{"formula": "Al3GaPAs3", "sg": "Cm", "case": "+1.6% axial strain in the [010] direction", "xc": "DFT-PBE", "unit-cell parameter a [Å]": 13.29, "unit-cell parameter b [Å]": 4.082, "lattice constant c [Å]": 6.916, "crystallographic density D_x [g cm⁻³]": 3.657, "mean NN distance [Å]": 2.438, "minimum first-shell distance around P [Å]": 2.393}
{"formula": "PdPtTi2Si2", "sg": "Pmn21", "case": "+1.2% axial strain in the [001] direction", "xc": "DFT-r2SCAN", "unit-cell parameter a [Å]": 3.768, "unit-cell parameter b [Å]": 6.330, "lattice constant c [Å]": 7.455, "crystallographic density D_x [g cm⁻³]": 8.470, "mean NN distance [Å]": 2.487, "minimum first-shell distance around Ti [Å]": 2.636}
{"formula": "ZrHf3N4", "sg": "Cmmm", "case": "+1% axial strain in the [001] direction", "xc": "DFT-PBE", "unit-cell parameter a [Å]": 6.408, "unit-cell parameter b [Å]": 9.094, "lattice constant c [Å]": 3.249, "crystallographic density D_x [g cm⁻³]": 11.98, "mean NN distance [Å]": 2.259, "minimum first-shell distance around Zr [Å]": 2.307}
{"formula": "zinc-blende SnGe", "case": "under 4.5 GPa pressure", "xc": "DFT-PBE", "unit-cell parameter a [Å]": 6.044, "crystallographic density D_x [g cm⁻³]": 5.758, "mean NN distance [Å]": 2.617, "minimum first-shell distance around Sn [Å]": 2.617, "distance from Sn to its farthest first-shell neighbor [Å]": 2.617, "relative change in volume ΔV/V_0 [%]": -7.854}
{"formula": "CdPbGeTe4", "sg": "I-4", "xc": "DFT-PBEsol", "unit-cell parameter a [Å]": 7.162, "lattice constant c [Å]": 9.783, "crystallographic density D_x [g cm⁻³]": 5.973, "mean NN distance [Å]": 2.712}
{"formula": "Li2K2AsBr", "sg": "R3m", "xc": "DFT-PBEsol", "unit-cell parameter a [Å]": 5.080, "lattice constant c [Å]": 26.26, "crystallographic density D_x [g cm⁻³]": 2.096, "mean NN distance [Å]": 2.874}
{"formula": "NbPBr", "sg": "P-6m2", "xc": "PBE+D3(BJ)", "unit-cell parameter a [Å]": 3.265, "lattice constant c [Å]": 12.58, "crystallographic density D_x [g cm⁻³]": 5.826, "mean NN distance [Å]": 2.584}
{"formula": "GeSiO4", "sg": "Cmmm", "case": "(001) biaxial strain, ε = +3%", "xc": "DFT-PBEsol", "unit-cell parameter a [Å]": 6.244, "unit-cell parameter b [Å]": 6.313, "lattice constant c [Å]": 2.742, "crystallographic density D_x [g cm⁻³]": 5.061, "mean NN distance [Å]": 1.823, "minimum first-shell distance around Si [Å]": 1.791}
{"formula": "Pb2W", "sg": "P6222", "case": "(0001) biaxial strain, ε = -2%", "xc": "DFT-PBEsol", "unit-cell parameter a [Å]": 5.350, "lattice constant c [Å]": 7.685, "crystallographic density D_x [g cm⁻³]": 15.64, "mean NN distance [Å]": 2.982, "minimum first-shell distance around Pb [Å]": 2.982, "distance from Pb to its farthest first-shell neighbor [Å]": 3.749}
{"formula": "anti-rutile Ti2N", "case": "(001) biaxial strain, ε = +0.5%", "xc": "DFT-PBE", "unit-cell parameter a [Å]": 4.979, "lattice constant c [Å]": 3.028, "crystallographic density D_x [g cm⁻³]": 4.855, "mean NN distance [Å]": 2.081, "minimum first-shell distance around Ti [Å]": 2.081, "distance from Ti to its farthest first-shell neighbor [Å]": 2.092, "experiment": "unstrained Ti2N (P42/mnm): density 4.913 g/cm³ (X-ray density); unstrained Ti2N (rutile, P42/mnm): a = 4.945, c = 3.034 Å"}
{"formula": "rhombohedral Bi", "sg": "R-3m", "case": "at 4.5 GPa", "xc": "DFT-PBE", "unit-cell parameter a [Å]": 4.489, "lattice constant c [Å]": 11.34, "crystallographic density D_x [g cm⁻³]": 10.52, "mean NN distance [Å]": 3.071, "minimum first-shell distance around Bi [Å]": 3.071, "distance from Bi to its farthest first-shell neighbor [Å]": 3.071, "experiment": "Bi (rhombohedral, R-3m) at ambient pressure: a = 4.546, c = 11.862 Å (298 K, hexagonal axes), density 9.8 g/cm³ (298 K)"}
{"formula": "IrCoGeSi", "sg": "P21", "case": "+2% uniaxial strain along [001]", "xc": "DFT-r2SCAN", "unit-cell parameter a [Å]": 4.573, "unit-cell parameter b [Å]": 4.673, "lattice constant c [Å]": 4.852, "crystallographic density D_x [g cm⁻³]": 11.27, "mean NN distance [Å]": 2.325, "minimum first-shell distance around Si [Å]": 2.299}
{"formula": "Pb2Si3C3Sn2", "sg": "R3m", "xc": "DFT (LDA)", "unit-cell parameter a [Å]": 3.205, "lattice constant c [Å]": 59.67, "crystallographic density D_x [g cm⁻³]": 7.245, "mean NN distance [Å]": 2.251, "minimum first-shell distance around C [Å]": 1.830, "distance from C to its farthest first-shell neighbor [Å]": 2.057}
{"formula": "NbMoS4", "sg": "P-6m2", "xc": "PBE+D3(BJ)", "unit-cell parameter a [Å]": 3.224, "lattice constant c [Å]": 11.95, "crystallographic density D_x [g cm⁻³]": 4.897, "mean NN distance [Å]": 2.432, "minimum first-shell distance around Nb [Å]": 2.448, "distance from Nb to its farthest first-shell neighbor [Å]": 2.448}
{"formula": "Bi2CoNiO6", "sg": "P4mm", "xc": "DFT-PBEsol", "unit-cell parameter a [Å]": 3.681, "lattice constant c [Å]": 8.378, "crystallographic density D_x [g cm⁻³]": 9.236, "mean NN distance [Å]": 1.968}
{"formula": "Hf2GeSiO8", "sg": "I-4", "case": "under 3 GPa pressure", "xc": "DFT-PBEsol", "unit-cell parameter a [Å]": 4.763, "lattice constant c [Å]": 10.35, "crystallographic density D_x [g cm⁻³]": 8.283, "mean NN distance [Å]": 1.781, "minimum first-shell distance around Hf [Å]": 2.084, "distance from Hf to its farthest first-shell neighbor [Å]": 2.261}
{"formula": "GdTiGe", "sg": "I4/mmm", "xc": "DFT-PBEsol", "unit-cell parameter a [Å]": 4.002, "lattice constant c [Å]": 15.47, "crystallographic density D_x [g cm⁻³]": 7.444, "mean NN distance [Å]": 2.805, "minimum first-shell distance around Gd [Å]": 2.959, "distance from Gd to its farthest first-shell neighbor [Å]": 3.648, "experiment": "a = 4.067, c = 15.475 Å (diffraction)"}
{"formula": "Pt2PdNiSi4", "sg": "Pm", "case": "-1.2% biaxial strain in the (100) plane", "xc": "DFT-PBE", "unit-cell parameter a [Å]": 5.556, "unit-cell parameter b [Å]": 3.501, "lattice constant c [Å]": 5.900, "crystallographic density D_x [g cm⁻³]": 9.660, "mean NN distance [Å]": 2.384, "minimum first-shell distance around Si [Å]": 2.356}
{"formula": "VCaOF4", "sg": "Fdd2", "xc": "PBE+U", "unit-cell parameter a [Å]": 10.17, "unit-cell parameter b [Å]": 25.56, "lattice constant c [Å]": 6.621}
{"formula": "Sn3Si3C4Ge2", "sg": "P3m1", "case": "-0.5% axial strain in the [1-100] direction", "xc": "rev-vdW-DF2", "unit-cell parameter a [Å]": 3.343, "lattice constant c [Å]": 20.74, "crystallographic density D_x [g cm⁻³]": 5.224, "mean NN distance [Å]": 2.083, "minimum first-shell distance around C [Å]": 1.793, "distance from C to its farthest first-shell neighbor [Å]": 2.096}
{"formula": "Co3RuSi4", "sg": "R3", "case": "(0001) biaxial strain, ε = -1.5%", "xc": "DFT-PBE", "unit-cell parameter a [Å]": 6.286, "lattice constant c [Å]": 7.966, "crystallographic density D_x [g cm⁻³]": 7.130, "mean NN distance [Å]": 2.317, "minimum first-shell distance around Ru [Å]": 2.369, "distance from Ru to its farthest first-shell neighbor [Å]": 2.793}
{"formula": "ilmenite-type SnMnO3", "xc": "DFT-PBEsol", "unit-cell parameter a [Å]": 5.362, "lattice constant c [Å]": 14.39, "crystallographic density D_x [g cm⁻³]": 6.163, "mean NN distance [Å]": 2.065, "minimum first-shell distance around Mn [Å]": 2.091, "distance from Mn to its farthest first-shell neighbor [Å]": 2.302, "experiment": "a = 5.359, c = 14.505 Å (diffraction)"}
{"formula": "NiCoRu2Si8", "sg": "R3m", "case": "under 8 GPa pressure", "xc": "DFT-PBE", "unit-cell parameter a [Å]": 3.770, "lattice constant c [Å]": 39.41, "crystallographic density D_x [g cm⁻³]": 5.590, "mean NN distance [Å]": 2.332, "minimum first-shell distance around Ru [Å]": 2.368, "distance from Ru to its farthest first-shell neighbor [Å]": 2.473}
{"formula": "ZrBe12", "sg": "I4/mmm", "xc": "DFT-PBEsol", "remark": "doubtful: the k-mesh, or the interpolation on it, may be too coarse", "unit-cell parameter a [Å]": 7.489, "lattice constant c [Å]": 4.183}
{"formula": "ScSbGe2Te2", "sg": "P4mm", "case": "(001) biaxial strain, ε = -0.5%", "xc": "DFT-PBEsol", "unit-cell parameter a [Å]": 3.894, "lattice constant c [Å]": 9.108, "crystallographic density D_x [g cm⁻³]": 6.818, "mean NN distance [Å]": 2.895, "minimum first-shell distance around Ge [Å]": 2.754, "distance from Ge to its farthest first-shell neighbor [Å]": 2.941}
{"formula": "CrMo3N4", "sg": "C2/m", "xc": "DFT-PBEsol", "unit-cell parameter a [Å]": 4.860, "unit-cell parameter b [Å]": 2.802, "lattice constant c [Å]": 10.99, "crystallographic density D_x [g cm⁻³]": 8.782, "mean NN distance [Å]": 2.108, "angle β between the conventional lattice vectors a and c [°]": 90.00}
{"formula": "Janus SnSSe", "sg": "P3m1", "case": "(0001) biaxial strain, ε = +1.2%", "xc": "PBE+D3(BJ)", "unit-cell parameter a [Å]": 3.800, "lattice constant c [Å]": 5.834, "crystallographic density D_x [g cm⁻³]": 5.230, "mean NN distance [Å]": 2.656, "minimum first-shell distance around Sn [Å]": 2.629, "distance from Sn to its farthest first-shell neighbor [Å]": 2.711}
{"formula": "KYSn2O6", "sg": "Amm2", "case": "at 2.5 GPa", "xc": "DFT-r2SCAN", "unit-cell parameter a [Å]": 8.061, "unit-cell parameter b [Å]": 5.645, "lattice constant c [Å]": 5.729, "crystallographic density D_x [g cm⁻³]": 5.878, "mean NN distance [Å]": 2.124, "minimum first-shell distance around Y [Å]": 2.329}
{"formula": "Ni2CuO3", "sg": "C2/m", "case": "-2.4% axial strain in the [001] direction", "xc": "DFT-PBEsol", "unit-cell parameter a [Å]": 5.128, "unit-cell parameter b [Å]": 8.869, "lattice constant c [Å]": 4.972, "crystallographic density D_x [g cm⁻³]": 7.167, "mean NN distance [Å]": 1.996, "minimum first-shell distance around Ni [Å]": 1.984}
{"formula": "WHfN2", "sg": "P-6", "case": "(0001) biaxial strain, ε = +0.8%", "xc": "DFT-PBE", "unit-cell parameter a [Å]": 5.296, "lattice constant c [Å]": 5.833, "crystallographic density D_x [g cm⁻³]": 13.73, "mean NN distance [Å]": 2.110, "minimum first-shell distance around W [Å]": 2.027, "distance from W to its farthest first-shell neighbor [Å]": 2.164}
{"formula": "Al2Sc3YN6", "sg": "Cm", "case": "-1.5% axial strain in the [001] direction", "xc": "DFT-PBE", "unit-cell parameter a [Å]": 13.49, "unit-cell parameter b [Å]": 3.231, "lattice constant c [Å]": 6.477, "crystallographic density D_x [g cm⁻³]": 4.382, "mean NN distance [Å]": 2.069, "minimum first-shell distance around Sc [Å]": 2.050}
{"formula": "SnCu2Ag", "sg": "Pmn21", "case": "(001) biaxial strain, ε = +0.5%", "xc": "DFT-PBEsol", "unit-cell parameter a [Å]": 4.460, "unit-cell parameter b [Å]": 5.050, "lattice constant c [Å]": 5.486, "crystallographic density D_x [g cm⁻³]": 9.507, "mean NN distance [Å]": 2.708, "minimum first-shell distance around Cu [Å]": 2.686}